Computed values

With PBEsol, we obtain for orthorhombic KEuPd5Zn5 (Cmm2, no. 35) a largest spin moment on one atom of 6.509 μB.
Calculations on monoclinic ordered W0.5Mo0.5SeTe (Cm, no. 8) (ε = +2.4% along [010], all other strain components zero) with rev-vdW-DF2 yield a mean distance to the nearest neighbour of 2.607 Å, a shortest distance from Mo to its first shell of neighbours of 2.541 Å and a longest distance from Mo to its first shell of neighbours of 2.741 Å.
Calculations on monoclinic TiCoGeSi3 (C2, no. 5) with PBE yield a mean distance from the Co site to its 10 nearest neighbours of 2.638 Å.
Calculations on BaGa2Si2O8 (P-3) with PBE (remark: doubtful: it includes the strain energy of another functional's geometry) yield a formation energy of -2.54 eV per atom.
With LDA, we obtain for orthorhombic VPtNi (Pmmm, no. 47) (+3% biaxial strain parallel to (001), zero out-of-plane strain) a density of states within about 0.2 eV of the Fermi level of 0.905 states/eV per atom.
With r2SCAN+rVV10, we obtain for AlB2N3 (C2/m) (at 1.5 GPa) a longest distance from B to its first shell of neighbours of 1.513 Å and a change in volume of -3.572 %.
With PET-OMat-S (machine-learned potential), we obtain for rhombohedral ScBi2FeO6 (R3, no. 146) (+1.5% [0001] uniaxial strain) (remark: not the ground state; without LO-TO splitting) a highest zone-center phonon of 626 cm⁻¹.
With PBE, we obtain for hexagonal WSeS (P-6m2, no. 187) (+2.4% (0001) biaxial strain) a computed smallest direct gap of 1.225 eV. In the lab, WSeS (alloy, P63/mmc) shows an optical gap of 1.77 eV (1 layer, micro-photoluminescence peak).